PET-OMAD-S (machine-learned potential) predicts that Ge3Si2 (R3m) (-2.4% biaxial strain in the (0001) plane) has a volume of 20.8 Å³/atom.

PET-OMAD-S (machine-learned potential) gives NbW<sub>2</sub>Ge<sub>3</sub>Si<sub>3</sub> (I4mm) ((100)-plane biaxial strain: +1%) a volume of 14.7 Å³/atom.

PBEsol predicts that Ag<sub>5</sub>InSnSb (Pmm2) has a volume of 19.4 Å³/atom.

LDA gives wurtzite CdSe (under uniaxial strain of -1% in the [0001] direction) a volume of 26.9 Å³/atom. Experiment gives unstrained CdSe (P63mc) a volume of 28.05 Å³/atom (diffraction).

rigid-ion Morse (force field) gives MgZnSn2O6 (R3) (+2% biaxial strain in the (11-20) plane) a volume of 11.6 Å³/atom.

PET-OMAD-S (machine-learned potential) predicts that famatinite-type Cu<sub>3</sub>SbSe<sub>4</sub> ((001)-plane biaxial strain: +1%) has a volume of 22.2 Å³/atom. Experimentally, unstrained Cu3SbSe4 (I-42m) has a volume of 22.59 Å³/atom (diffraction).

LDA gives Sn<sub>2</sub>PtS<sub>4</sub>Se<sub>2</sub> (P3m1) a volume of 21.0 Å³/atom.

PBE gives InAlTe<sub>3</sub> (P6<sub>3</sub>/mmc) a volume of 32.3 Å³/atom.